DFT results

AgCoIn2Bi2 (space group F222)
functional: PBEsol+SOC
calculated band gap E_g: 0.00 eV

TiAl2 (space group P63/mmc), on the lattice of ScAl2
functional: GGA-PBEsol
remark: doubtful
electrical resistivity at 300 K: 60.9 uOhm cm

KSrCO3F (space group P-6m2), -2% biaxial strain in the (0001) plane
functional: r²SCAN
volume per atom: 15.6 Å^3/atom
expt.: unstrained KSrCO3F (P-6m2): volume = 16.07 Å³/atom (293 K, diffraction)

Mo2TiTe6 (space group C2/m), on the lattice of Zr2TiTe6
functional: HSE
calculated band gap E_g: 0.00 eV

titanium aluminide (space group P21/m)
functional: DFT-LDA
remark: doubtful
⟨v_F⟩: 2.197 10⁵ m/s

AgHg2InSe4 (space group I-42m)
functional: LAK
remark: doubtful: it includes the strain energy of another functional's geometry
formation enthalpy: -0.32 eV per atom

TlAlMo2O8 (space group P-3m1)
functional: HSE
calculated density: 4.465 g/cm3
mean nearest-neighbor separation: 1.870 Å
a-axis length: 5.557 Å
unit-cell edge length c: 7.667 Å
mean distance d_avg of the 12 nearest atoms from the Tl site: 3.183 Å

MgPdGa (space group P-6m2)
functional: BEEF-vdW
basal-plane resistivity scaling figure of merit (ρ_0λ): 10.34 10⁻¹⁶ Ω m²
ρλ along the c-axis: 21.29 10⁻¹⁶ Ω m²

BaRu2GeP (space group I4mm)
functional: PET-OMat-S (machine-learned potential)
second-order elastic constant C44: 37.42 GPa
VRH Poisson's ratio: 0.247
longitudinal sound speed in the polycrystalline material: 4.132 km/s
shear sound speed (polycrystalline): 2.397 km/s
Debye characteristic temperature from elastic data: 286.2 K

Pd2MgCu3 (space group P4/mmm)
functional: r2SCAN+SOC
volume per atom: 13.7 Å^3/atom

Ca2HgZnSe4 (space group R3m)
functional: r²SCAN
m_h* (harmonic average over directions): 0.320 m0

ScIn2GaN4 (space group C2/m)
functional: GGA-PBEsol
calculated band gap E_g: 0.93 eV

CGe7 (space group P3m1)
functional: GGA-PBEsol
Debye characteristic temperature from elastic data: 366.8 K

Ga2Al2AsSb3 (space group P3m1), +2% biaxial strain in the (11-20) plane, other dimensions held
functional: GGA-PBEsol
calculated band gap E_g: 0.00 eV

MoAl2 (space group P2/m)
functional: r²SCAN
mean distance d_avg of the 12 nearest atoms from the Mo site: 2.784 Å

Rb2Na2TiTe4 (space group C222)
functional: r²SCAN
m_h* (harmonic average over directions): 0.924 m0